Simulation summary

formula & space group & system & method & remark & result & expt. \\
\hline
AlGa$_{4}$P$_{5}$ & R3m & +2.25% [11$\bar{2}$0]/[1$\bar{1}$00] shear strain & PBEsol & - & calculated smallest direct gap 1.649 eV & - \\
Ga$_{3}$Ni$_{2}$ & P$\bar{3}$m1 & - & r²SCAN & - & calculated band gap 0.00 eV & - \\
CoRh & R$\bar{3}$m & - & PBE & - & net moment 1.09 μB/atom & - \\
ZnCd$_{5}$S$_{5}$Se & P2 & [001] axis strained uniaxially by +1.5% & r²SCAN & - & lattice constant a 5.812 Å; lattice constant b 5.799 Å; lattice constant c 9.361 Å; density 4.806 g/cm³; mean distance to the nearest neighbour 2.476 Å; shortest distance from Zn to its first shell of neighbours 2.357 Å & - \\
rutile GeO$_{2}$ & P4$_{2}$/mnm & (001)-plane biaxial strain: -1% & HSE06@PBE & - & calculated band gap 3.54 eV & unstrained GeO2 (rutile, P42/mnm): band gap 4.6 eV \\
ZnCdSeTe & R3m & - & LDA & - & energy of formation -0.49 eV/atom & - \\
AlIn$_{2}$P$_{3}$ & P3m1 & - & r2SCAN+rVV10 & - & calculated band gap 1.70 eV & - \\
In5Ga3Se8 & P3m1 & +1.2% shear strain between [0001] and [1-100] & LDA & - & energy relative to the unstrained cell 0.114 meV/atom; shear stress 0.115 GPa & - \\
WS2 & - & sheet & PBE & doubtful & work function 5.61 eV & - \\
Ca2ZrTaO6 & P4/mmm & - & AM05 & - & density of states within about 0.2 eV of the Fermi level 0.189 states/eV per atom & - \\
NiRuSi$_{2}$ & P2$_{1}$ & (100)-plane biaxial strain: +1.6% & LDA & - & calculated band gap 0.00 eV & - \\
W$_{2}$S$_{3}$Se & P3m1 & - & PBE+D3(BJ) & - & volume 18.0 Å³/atom & - \\
Sn$_{2}$Zr$_{2}$S$_{5}$Se$_{3}$ & Pm & - & r2SCAN+D3(BJ) & - & volume 24.3 Å³/atom & - \\
NbCoO$_{4}$ & Cmmm & at 15 GPa & MS2 & - & density of states within about 0.2 eV of the Fermi level 0.101 states/eV per atom & - \\
GaS & - & sheet, +1.5% uniaxial strain in its plane, at right angles to a shortest lattice vector & HSE06@PBE & - & calculated band gap 3.25 eV & - \\
Na2Zn3Te4 & P-43m & - & PBE0 & - & calculated band gap 2.74 eV & - \\
SnPb$_{4}$Se$_{5}$ & I4/mmm & - & PET-OMAD-S (machine-learned potential) & - & bulk modulus 48 GPa & - \\
PbSi$_{4}$ & I$\bar{4}$m2 & - & PBEsol & - & calculated band gap 0.00 eV & - \\
MgGe$_{2}$SnO$_{5}$ & P3m1 & - & rVV10 & - & volume 15.1 Å³/atom & - \\
MnB$_{2}$ & P6/mmm & (0001)-plane biaxial strain: +1.5% & PBEsol & - & lattice constant a 3.032 Å; lattice constant c 2.854 Å; density 5.594 g/cm³; mean distance to the nearest neighbour 1.920 Å; shortest distance from Mn to its first shell of neighbours 2.259 Å; longest distance from Mn to its first shell of neighbours 2.259 Å & unstrained MnB2 (P6/mmm): a = 3.006, c = 3.038 Å (powder, 300 K, X-ray diffraction); unstrained MnB2 (hexagonal, P6/mmm): density 5.3 g/cm³ (298 K) \\
Cd$_{2}$SiMoO$_{7}$ & Cm & - & MACE-MPA-0 (machine-learned potential) & - & bulk modulus 87 GPa & - \\
BiSbTe$_{2}$ & P3m1 & (0001)-plane biaxial strain: -1.2% & PBE+D3 & - & energy relative to the unstrained cell 2.200 meV/atom; mean in-plane stress, positive in tension -0.887 GPa & - \\
AlB2-type NbB$_{2}$ & P6/mmm & - & PBE & - & volume 9.3 Å³/atom & - \\
CoMnAs$_{4}$ & P2/m & (001)-plane biaxial strain: +1% & SevenNet-0 (machine-learned potential) & - & volume 15.8 Å³/atom & - \\